| Compound | Symmetry | measured | Method | Result |
|---|---|---|---|---|
| ZrGeTe | #129 | band gap = 0 eV (tetragonal ZrSiS-type (PbFCl-type), metallic, no gap) | r²SCAN+rVV10 | calculated band gap 0.00 eV |
| cesium hexabromostannate | #186 | - | r²SCAN+rVV10 | density 4.59 g/cm³; energy above competing phases 14 meV/atom; cohesive energy 2.99 eV/atom |